Simulation summary

SnIrS [P21/c]
functional: hybrid DFT (HSE06)
theoretical lowest direct bandgap: 1.46 eV
theoretical fundamental gap including spin–orbit effects: 0.92 eV

lithium metagermanate [Cmc21]
functional: hybrid DFT (HSE06)
theoretical lowest direct bandgap: 5.75 eV
measured: optical gap 6.0 eV

Ag1 K2 S4 V1 [Fddd]
functional: DFT (r2SCAN)
theoretical lowest direct bandgap: 1.63 eV

magnesium tetraboride [Pnma]
functional: hybrid DFT (HSE06)
theoretical lowest direct bandgap: 1.09 eV

Be1 S2 Zn1 [R3m]
functional: hybrid DFT (HSE06)
theoretical lowest direct bandgap: 4.48 eV

tricalcium uranate [P21/c]
functional: hybrid DFT (HSE06)
theoretical lowest direct bandgap: 4.11 eV

ordered Cd0.5Zn0.5Se [P-4m2]
functional: HSEsol
theoretical lowest direct bandgap: 1.74 eV
theoretical fundamental gap including spin–orbit effects: 1.60 eV
mass density: 5.58 g cm⁻³
E_compound − E_competing phases: 13 meV atom⁻¹
measured: Cd0.5Zn0.5Se (alloy, F-43m): band gap 2.1 eV (experimental value quoted from Adachi's 2009 compilation)

hafnium molybdate [P-31c]
functional: hybrid DFT (HSE06)
theoretical lowest direct bandgap: 4.76 eV
theoretical fundamental gap including spin–orbit effects: 4.60 eV